First-principles data

As measured, SrCN2 (R-3m) has a volume of 17.12 Å³/atom (293 K, diffraction).
Task: estimate the PET-OMat-S (machine-learned potential) result for beta-SrCN2 [R-3m].
Answer: volume 17.7 Å³/atom

Task: estimate the r2SCAN meta-GGA result for ZnBeTe2 [R3m].
Answer: computed band gap 2.20 eV

Task: estimate the DFT-LDA result for Zr3Mg [I4/mmm].
Answer: volume 21.1 Å³/atom

Q: What does PBEsol0+SOC give for InCdRbF6 [P312]?
A: The computed smallest direct gap is 7.230 eV.

Q: What does GGA-PBEsol give for Mg4Ca2Eu3Ba3 [I4/mmm] (remark: not the ground state)?
A: The bulk modulus is 17 GPa.

Q: What does r2SCAN meta-GGA give for Ga3Ni3Ir3Mg2Li [Imm2]?
A: The volume is 13.0 Å³/atom.

Q: What does PET-OMAD-S (machine-learned potential) give for Li3AlP2 [Ibam]?
A: The formation energy is -0.68 eV/atom.

Q: What does HSE06 hybrid DFT give for PbMgSSe [C2/m]?
A: The computed smallest direct gap is 2.645 eV.

Q: What does DFT-LDA give for HfAl3 [Pm-3m] (at 12 GPa)?
A: The lowest optical phonon at the zone centre (negative if imaginary) is 230.9 cm⁻¹.

Task: estimate the HSE06+D3 result for Ti3SeO5 [P31m] (remark: doubtful: two programs disagree under rVV10).
Answer: lowest optical phonon at the zone centre (negative if imaginary) 70.33 cm⁻¹

When In0.75Al0.25P (alloy, P63mc) is measured, the band gap is 2.05 eV (nanostructure, 300 K, cathodoluminescence).
Q: What does vdW-DF3-opt2 give for ordered In0.75Al0.25P [I-42m]?
A: The computed band gap is 1.02 eV.

Task: estimate the HSE06 hybrid DFT result for Pb4S2SeTe [P4mm].
Answer: lattice constant a 4.360 Å, lattice constant c 12.57 Å, density 7.639 g/cm³, mean distance to the nearest neighbour 2.897 Å, shortest distance from S to its first shell of neighbours 2.784 Å and longest distance from S to its first shell of neighbours 3.151 Å